First-principles data

rhombohedral Ti$_{3}$As$_{2}$S$_{6}$(0001) slab (R-3m), a different cut | r2SCAN+rVV10 | γ$_{surf}$: 0.19 J/m²
solid solution of 10 mol% WS$_{2}$ in WSe$_{2}$, Nb-doped at a level of 10^20.7 cm⁻³, after growth at 1100 °C with anion share 0.8 | VASP (PBEsol with hybrid band edges) | decimal logarithm of the hole number density per cubic centimetre: 20.70 | acceptor ionization energy E$_{A}$: 0.144 eV | log₁₀ solid solubility (cm⁻³): 20.76 | dopant chemical potential relative to saturation: -0.0388 eV
orthorhombic TmPdGe (Imm2) | r2SCAN | atomic volume: 18.7 Å³/atom
chalcopyrite BeSnAs$_{2}$ (I-42d) | r2SCAN+rVV10 | enthalpy of formation: -0.26 eV per atom
AlSb on GaInPAs at +0.9% strain, cation first | PBEsol | magnitude of ε$_{barrier}$: 5.53 %
AuI (P42/ncm) | r2SCAN+rVV10 | density ρ: 8.43 g/cm³ | formation energy ΔE$_{cp}$ relative to the most competing phases: 4 meV per atom | E$_{coh}$: 2.66 eV per atom [experiment: density 8.25 g/cm³ (tetragonal), cohesive energy 117.4 kcal/mol (298 K)]
orthorhombic LaPtGe(021) slab (Pmmn) | r2SCAN | γ$_{surf}$: 0.90 J/m²
trigonal RuIr$_{2}$Si$_{2}$ (P-3m1) | r2SCAN | net spin moment: 0.00 Bohr magnetons per atom
CsCaBiF6 (P21/m) | PBE | net spin moment: 0.00 Bohr magnetons per atom
ThGeTe (I4/mmm) | r2SCAN+rVV10 | calculated bandgap energy: 0.00 eV
hexagonal Ba$_{3}$NiRh (P-6m2) | r2SCAN+rVV10 | density ρ: 4.96 g/cm³ | E$_{coh}$: 3.59 eV per atom | DOS(E$_{F}$): 0.32 per eV per atom
cubic solid solution of 17% AlN in GaN doped with magnesium to 10^16.5 cm⁻³, grown at 1400 °C with an anion share of 1 and a hydrogen partial pressure of 10^0 bar, and post-annealed at 800 °C | VASP (PBEsol with hybrid band edges) (remark: hydrogen from H2 or its compound with the anion, whichever gives it the lower chemical potential) | acceptor ionization energy E$_{A}$: 0.181 eV
monoclinic La$_{3}$AsS$_{3}$ (C2), start: r²SCAN | GW (G0W0 from r2SCAN) | calculated bandgap energy: 1.48 eV
trigonal La$_{2}$O$_{2}$Te (P-3m1) | r2SCAN | atomic volume: 22.6 Å³/atom [experiment: La2O2Te (I4/mmm): volume 22.13 Å³/atom (diffraction)]
SnS with Li impurities at 10^19.6 cm⁻³, grown at 450 °C under conditions corresponding to 1 on a scale from anion-poor (0) to anion-rich (1) | Our DFT code (r2SCAN) | decimal logarithm of the hole number density per cubic centimetre: 19.98 | log10 of the compensating charge concentration in cm⁻³: 12.84 | log₁₀ solid solubility (cm⁻³): 20.45 | dopant chemical potential relative to saturation: -0.252 eV
orthorhombic AgCu$_{2}$PS$_{4}$ (Pmn2$_{1}$) | r2SCAN | atomic volume: 18.5 Å³/atom